Calculated properties

formula & symmetry & case & theory & remark & static dielectric constant κ & experiment \\
\hline
K$_{2}$STe$_{2}$Zn$_{2}$ & C2/m, monoclinic & - & PBEsol & - & 12 & - \\
Al$_{2}$CaCd$_{2}$Se$_{6}$ & P1, triclinic & - & r²SCAN & - & 9 & - \\
Bi$_{2}$NaO$_{6}$Y & R3, rhombohedral & keeping the NaScBi$_{2}$O$_{6}$ lattice & PBEsol & doubtful & 19 & - \\
YAl3O6 & R-3 & - & PBEsol & - & 13 & - \\
LiC$_{2}$HO$_{2}$ & P-1, triclinic & +1.5% axial strain in the [100] direction & r²SCAN & - & 4 & - \\
CaMg$_{3}$N$_{6}$Ta$_{2}$ & P1, triclinic & - & PBEsol & - & 10 & - \\
FrScTe2 & P63/mmc & - & r²SCAN & - & 14 & - \\
MgInAlS4 & I-4 & - & r²SCAN & - & 7 & - \\
BeK$_{4}$P$_{2}$ & R-3m, rhombohedral & - & PBEsol & doubtful & 8 & - \\
BrLiO$_{2}$Sr$_{2}$ & R-3m, rhombohedral & - & r²SCAN & - & 7 & - \\
Ba$_{2}$MgP$_{2}$ & Cmc2$_{1}$, orthorhombic & - & PBEsol & doubtful & 17 & - \\
GeMg$_{2}$Se$_{4}$ & I-42m, tetragonal & - & PBEsol & - & 8 & - \\
O$_{8}$Zn$_{2}$Zr$_{3}$ & C2/m, monoclinic & - & r²SCAN & - & 26 & - \\
hafnon (hafnium orthosilicate) & - & +3% (001) biaxial strain & r²SCAN+D3(BJ) & - & 12 & unstrained HfSiO4 (I41/amd): static permittivity = 9.71 (powder, LCR meter at 1 MHz) \\
Ga4CN2O & I-42m & - & PBEsol & - & 12 & - \\
H$_{4}$PtSr & Immm, orthorhombic & - & PBEsol & - & 12 & - \\
Ba3SrCa2S6 & Cm & - & PBEsol & - & 14 & - \\
BiCa$_{2}$O$_{6}$Sc & R3, rhombohedral & - & r²SCAN & - & 16 & - \\
O$_{6}$Sr$_{2}$TiZr & C2/m, monoclinic & -1.6% (001) biaxial strain & PBEsol & - & 62 & - \\
cubic magnesium dioxide & - & - & PBEsol+D3(BJ) & - & 6 & - \\
ScWN3 & Pmc21 & - & PBEsol & - & 32 & - \\
HO$_{4}$Rb$_{3}$Se & P-43m, cubic & keeping the Cs$_{3}$SeO$_{4}$H lattice & r²SCAN+D4 & - & 9 & - \\
orthorhombic Cs$_{2}$AgAs & Cmcm, No. 63 & +3% biaxial strain in the (001) plane & r²SCAN & - & 12 & - \\
Cs2CaCl2I2 & I4/mmm & +3% uniaxial strain along [100] & PBEsol & - & 7 & - \\